Pt2FeNi2Si2 [#12] (spins parallel) was studied in DFT-LDA, where its net magnetic moment μ equals 0.24 μ_B/atom.
C2Cl4N3As [#63] was studied in r2SCAN+D3(BJ), where its electron band mass equals 1.44 m_0.
In the lab, AgGaSe2 (I-42d) shows a band gap of 1.8 eV. Within DFT (PBEsol), AgGaSe2 (silver selenogallate) [#72] is found to have a calculated direct gap Eg,dir of 1.189 eV.
Within DFT (PBEsol), BaLi4P2 [#166] is found to have an electron band mass of 0.41 m_0.
In experiments on Co2B (I4/mcm), the density is 8100 kg/m³. Co2B [P63/mmc] was studied in DFT (r2SCAN), where its density equals 7.872 g/cm³, its average nearest-neighbor distance equals 2.016 Å, its lattice parameter along the a axis equals 2.581 Å, its unit-cell edge length c equals 9.411 Å and its average nearest-neighbor distance at the 3-coordinate Co site equals 2.016 Å.
Within PBE0-1/3, Zn3Se2Te [#119] (+2% uniaxial strain along [100]) is found to have an optical absorption threshold at 10 per micron of 4.289 eV, an optical reflectance for 589 nm light of 18.02 %, a n at 589 nm of 2.475, an extinction coefficient at 589 nm of 0.000, a n at 193 nm of 3.091 and an extinction coefficient at 193 nm of 1.219.
TiZnGa2 [P4/mmm] was studied in DFT (r2SCAN), where its θD from elastic constants equals 439.6 K.
Experiment gives ZnTe (F-43m) a band gap of 2.25 eV (sphalerite, at Γ). Within SG4, ZnTe (zinc telluride) is found to have a calculated electronic band gap of 1.30 eV.
Within PET-OMat-S (machine-learned potential), Pt2Al3 [#164] (+2.4% uniaxial strain along [0001], other dimensions held) is found to have a strain energy of 7.353 meV/atom and a uniaxial tensile stress (negative in compression) of 5.825 GPa.
Within r2SCAN-L, Fe5Pt4Pd [#47] (at 4 GPa) is found to have a net magnetic moment μ of 1.62 μ_B/atom.
Within DFT (r2SCAN), Na2CdBr4 [#65] (-1.5% uniaxial strain along [001]) (remark: doubtful) is found to have a harmonic average of the effective mass of holes over crystal directions of 1.741 m_0.
LiVNO [#59] was studied in DFT (PBEsol), where its mean atomic volume equals 8.2 A^3/atom.
When PuSe (Fm-3m) is measured, the bulk modulus is 98 GPa (high-pressure experiment). Within DFT (r2SCAN), CsCl-type plutonium selenide is found to have a K0 of 79 GPa.
W2Co3PtNi2 [#25] (on the lattice of Fe2Co3PtNi2) was studied in DFT (r2SCAN), where its DOS near EF (about ±0.2 eV) equals 0.740 states/eV per atom, its GH equals 131.7 GPa, its E_VRH equals 350.3 GPa, its Poisson's ratio (Voigt–Reuss–Hill average) equals 0.330, its polycrystalline longitudinal elastic wave velocity vl equals 5.834 km s⁻¹ and its polycrystalline transverse sound velocity equals 2.941 km s⁻¹.
Within DFT-LDA, Ag3Cu3Sn2 [#160] is found to have a calculated electronic band gap of 0.00 eV.
CsTl2TaSe4 [#121] was studied in DD-r2SCANH, where its calculated direct gap Eg,dir equals 3.414 eV.